- C12H10Br2FeN2O6 (P2_1/c): r2SCAN+rVV10 and HSE06 static dielectric constant κ 4.1
- TiNiTeO6 (P-31c): r2SCAN+U and HSE06 static dielectric constant κ 15.3
- Sm2Tc2O7 (Fd-3m): r2SCAN and HSE06 static dielectric constant κ 20.4
- monoclinic barium disilicate: DFT-r2SCAN static dielectric constant κ 8.3 [measured: BaSi2O5 (Pnma): static permittivity = 6.7 (polycrystal, 92% dense, Hakki-Coleman resonator)]
- NpNa4O5 (I4/m): r2SCAN and HSE06 static dielectric constant κ 10.4
- ZnCuYP2 (P3m1): DFT-r2SCAN static dielectric constant κ 25.0
- Cd4HgSe5 (R3m): r2SCAN and r2SCAN+rVV10 static dielectric constant κ 12.4
- TiRhSn (Cm): DFT-r2SCAN static dielectric constant κ 36.2
- ErCuW2O8 (P-1): DFT-r2SCAN static dielectric constant κ 17.9
- Ba2OS (Pmn21): r2SCAN and r2SCAN+rVV10 static dielectric constant κ 17.0
- monazite-type lead(II) chromate: DFT-r2SCAN static dielectric constant κ 25.5 [measured: static permittivity = 9.6 (crocoite, mineral, radio to microwave frequency)]
- Te3SeO8 (P-1): r2SCAN and r2SCAN+rVV10 static dielectric constant κ 17.8
- tysonite lanthanum(III) fluoride (P-3c1): DFT-r2SCAN static dielectric constant κ 14.9 [measured: static permittivity = 13 (hexagonal)]
- Bi2MgSrBa (Cmc2_1): r2SCAN and r2SCAN+rVV10 static dielectric constant κ 17.0
- AuAsS (Pca2_1): r2SCAN and r2SCAN+rVV10 static dielectric constant κ 16.2
- BaAlSi5O2N7 (P1): DFT-r2SCAN static dielectric constant κ 12.3
- Sr2Zn2Sb2O (P63/mmc): DFT-r2SCAN static dielectric constant κ 17.5
- Pr4NS3Cl3 (P6_3mc): DFT-r2SCAN static dielectric constant κ 14.7
- Mn3Zn2O8 (C2/m): r2SCAN+U and HSE06 static dielectric constant κ 14.0
- disodium trititanate (P2_1/m): DFT-r2SCAN static dielectric constant κ 25.8
- K3H3F2S2O8 (C2): DFT-r2SCAN static dielectric constant κ 6.2
- In2Mg2Se4S (P-3m1): r2SCAN and r2SCAN+rVV10 static dielectric constant κ 12.7
- Sn3TiO8 (Immm): DFT-r2SCAN static dielectric constant κ 20.0
- silver indium tungsten oxide (P2/c): DFT-r2SCAN static dielectric constant κ 13.7
- Ba2ScSbO6 (Fm-3m): DFT-r2SCAN static dielectric constant κ 20.2 [measured: Ba2ScSbO6 (tetragonal): static permittivity = 24.3 (at 1 MHz)]
- K2B2S7 (C2/c): DFT-r2SCAN static dielectric constant κ 6.0
- Ag2La2O2SeS (P4mm): DFT-r2SCAN static dielectric constant κ 23.8
- Cu3O2F2 (P2_1/c): r2SCAN and HSE06 static dielectric constant κ 7.2
- La4MgMo2O12 (P-1): r2SCAN+U and HSE06 static dielectric constant κ 26.0
- AlSbO3 (R-3): r2SCAN and r2SCAN+rVV10 static dielectric constant κ 7.1
- AgYBaTe3 (P2_1/m): r2SCAN and r2SCAN+rVV10 static dielectric constant κ 14.0
- Pb2ZrTiO6 (P4mm): DFT-r2SCAN static dielectric constant κ 114.0 [measured: PbZr0.5Ti0.5O3 (tetragonal perovskite, mainly c-axis oriented, slight rhombohedral content, P4mm): static permittivity = 250 (film, along c, 300 K, LCR meter)]